First-principles data

| compound | symmetry | system | theory | remark | incompressibility [GPa] | experimental value |
|---|---|---|---|---|---|---|
| BeMg2SeTe2 | Cm | - | PBEsol | - | 44 | - |
| NaCl-type gallium(III) antimonide | - | - | PBEsol | - | 65 | GaSb (F-43m): bulk modulus 56.2 GPa (300 K, from elastic constants) |
| Cs2UO2Br4 (dicesium uranyl tetrabromide) | C2/m | - | r²SCAN | - | 13 | - |
| GaIn6P7 | R3 | - | SevenNet-l3i5+D3(BJ) (machine-learned potential) | - | 62 | - |
| Ga2MgPd5 | I4/mmm | in the MgPd5Cd2 lattice | PBEsol | - | 101 | - |
| AlFe4Si2V | R3m | R3m-ordered, unlike-pair fraction 25% | MACE-MPA-0 (machine-learned potential) | - | 234 | - |
| Mg3Pd2Y | P6/mmm | - | MACE-MPA-0 (machine-learned potential) | - | 63 | - |
| Cu5Ni | Cmmm | at p = 5 GPa | EAM (force field) | - | 145 | - |
| Ga2In5Sb7 | R3m | - | SG4 | - | 45 | - |
| CoFe2Ni9 | P4/mmm | - | MEAM (force field) | - | 188 | - |
| Ba2CaO6Se | Fm-3m | - | vdW-DF3-opt2 | - | 119 | - |
| GaPtU | P-62m | - | PBEsol | - | 149 | - |
| Pd2Sn3 | P6_3/mmc | - | HSE06 | - | 100 | - |
| Cu4NiAl5 | P4/mmm | - | PET-OMat-S (machine-learned potential) | - | 122 | - |
| MgIn2Se2S2 | C2 | - | PBEsol | - | 32 | - |
| Ag5Mg4Ti | P4/mmm | - | PET-OMat-S (machine-learned potential) | doubtful: it relaxed to a cell whose proportions differ from the given one's by over 8% | 69 | - |
| SrPbSi | Pnma | - | MACE-MPA-0 (machine-learned potential) | - | 40 | - |
| CrPtAl | P63/mmc | - | MACE-MPA-0 (machine-learned potential) | not the ground state | 141 | - |
| BiCa2CsO5 | Immm | - | MACE-MPA-0 (machine-learned potential) | - | 82 | - |
| Mo2Nb4W3 | P-3m1 | - | HSE06 | - | 251 | - |
| K2Li2Se4Ti | C222 | - | SevenNet-l3i5+D3(BJ) (machine-learned potential) | - | 21 | - |
| ZrMo2CrN4 | P3m1 | - | MACE-MPA-0 (machine-learned potential) | - | 294 | - |
| AlBiTe | Pnma | - | PET-OMat-S (machine-learned potential) | doubtful: it relaxed to a cell whose proportions differ from the given one's by over 8% | 20 | - |
| CoFe3Mn | I4mm | - | SevenNet-l3i5 (machine-learned potential) | doubtful: it relaxed to a cell whose proportions differ from the given one's by over 8% | 233 | - |